First-principles data

formula  symmetry  case  functional  remark  result  experiment
W12TaMo  P-1  -  r2SCAN  -  enthalpy of formation 0.0 eV atom⁻¹  -
TiSn3S4Se4  C2/m  -  PBEsol  -  V/N 24 A^3/atom  -
MgZn3S2Se2  P3m1  -  PET-OMAD-S+D3(BJ) (machine-learned potential)  -  V/N 21 A^3/atom  -
AlIn2GaO6  R3  -  PBEsol  -  enthalpy of formation -2.0 eV atom⁻¹  -
Sc2GaAlN4  Cm  -  vdW-DF-cx  -  hole effective mass mh* harmonically averaged over directions 0.426 m₀  -
Ta2NbWO6  Cm  -  revTPSS  doubtful: it includes the strain energy of another functional's geometry  E_mix (ref. TaNbO3 and TaWO3, both Cm) 0.188 meV/atom  -
Mg2GeSiN4  Pc  -  PBE  -  hole effective mass mh* harmonically averaged over directions 1.701 m₀  -
In  Im-3m  Pb(In), 1 in 32  PBE  -  lattice parameter along the a axis 3.827 Å; doped-site bond distance d_avg, averaged over the 8 nearest neighbours 3.366 Å; lattice volume change on a per-atom basis 0.734 %  -
SnPbPt2S3Se5  -  atomically thin sheet  PBEsol  doubtful: it includes the strain energy of another functional's geometry  enthalpy of formation -0.3 eV atom⁻¹  -
CsCl-type CsAu  -  (110) surface plane, 15.5 Å film  PBE  -  mean nearest-neighbour (NN) spacing 3.734 Å; film thickness measured between the outermost atomic centers 12.32 Å; separation of the closest pair of atoms 3.710 Å  -
BiSbSe2Te  R3m  sheet, 1 layer  PBE+D3(BJ)  -  electron affinity 4.7 eV  -
HfO2  P42/nmc  (100) surface plane, 3.6 Å film  HSE06@PBE  -  E_vac − E_VBM 7.4 eV  -
L10 MnGa  -  (110) surface plane, 11.3 Å film  PBE  doubtful: it includes the strain energy of another functional's geometry  surface energy γ 1.4 J/m²  -
A15 Mo3Ga  -  V(Ga)×, 32-atom cell  PBE  -  D(E) averaged from about 0.4 eV below to about 0.4 eV above EF 0.492 states/eV per atom  -
ordered Ta0.5Nb0.5P2  Cm  P(Ta)×, 36-atom cell, from the pure elements  SevenNet-0 (machine-learned potential)  -  defect formation enthalpy ΔHf 2.7 eV  -
Hg3O2Cl2  P21/c  (001) surface plane, 12.8 Å film  PBE  doubtful: the cells may differ in a second way, such as a distortion that only some of them made, so their differences needn't come from the stated change  surface energy γ 0.0 J/m²  -
SiH  P-3m1  atomically thin sheet, 2 layers  HSE06@PBE  -  electron affinity 2.7 eV  -
orthorhombic ZnSb  Pbca  -  PBE  -  lattice parameter along the a axis 6.282 Å; cell parameter along the b axis 7.818 Å; lattice parameter c 8.216 Å; mass density 6.161 g/cc; mean nearest-neighbour (NN) spacing 2.686 Å; separation of the closest pair of atoms 2.686 Å  a = 6.218, b = 7.741, c = 8.115 Å (diffraction, on the paper's own axes), density = 6.383 g/cm³
LaYCl6  P-6  -  vdW-DF-cx  -  average electron effective mass 4.45 m₀  -
Ag  Fm-3m  Mn(Ag), 1 in 27  LDA  -  spin polarisation in the vicinity of the Fermi level -11.35 %; total spin magnetic moment of the cell 4.587 Bohr magnetons; highest spin moment of any atom 3.915 Bohr magnetons  -
ScNi2  Fd-3m  Cu substituting for Ni, 1 in 16  PBEsol  -  D(E) averaged from about 0.4 eV below to about 0.4 eV above EF 0.765 states/eV per atom  -
Si-I  -  (001) surface plane, 13.7 Å film, hydrogen-capped  HSE06@PBE  -  computed smallest direct gap 1.654 eV  bulk Si (Fd-3m): smallest direct gap = 3.5 eV (298 K, at zone centre)
cubic InN  -  -  PBEsol  -  frequency of the highest optical mode at Γ in the computed cell 560.5 1/cm  -
Y3In3AlGaN8  Cm  -  r2SCAN  doubtful: the cell and its end members may not have kept one structure  E_mix (ref. Y3In3Al2N8 and Y3In3Ga2N8, both Cm) -0.916 meV/atom  -
scheelite-type CaSeO4  -  (001) surface plane, 11.6 Å film  PBE  -  electron affinity 4.7 eV  -
ordered In0.75Al0.25Te  Cmcm  -  PBE0  -  computed bandgap 1.4 eV  -
LaFeO3  R-3c  Cd(La), 25% Cd  PBEsol  -  lattice parameter along the a axis 5.386 Å; lattice parameter c 13.08 Å; doped-site bond distance d_avg, averaged over the 9 nearest neighbours 2.582 Å; lattice volume change on a per-atom basis -2.103 %  -
Al3PAs2  Cc  (010) surface plane, 11.9 Å film  PBEsol  -  electron affinity 4.5 eV  -
gamma-TiAl  P4/mmm  -  PBE  -  V/N 16 A^3/atom  -
MoAlSi  P3212  In(Al), 1 in 9  PBEsol  -  D(E) averaged from about 0.4 eV below to about 0.4 eV above EF 0.450 states/eV per atom  -
akimotoite (MgSiO3)  R-3  neutral H interstitial, 40-atom cell, from the pure elements  SevenNet-0 (machine-learned potential)  -  defect formation enthalpy ΔHf 2.0 eV  -
ordered Cd0.5Zn0.5O  P3m1  N(O) (next to 3 Cd and 1 Zn), under -2.4% of biaxial strain in the (0001) plane (on the ordered crystal's own axes), 25% N  MS2  doubtful  total spin magnetic moment of the cell 1 Bohr magnetons; highest spin moment of any atom 0.342 Bohr magnetons  -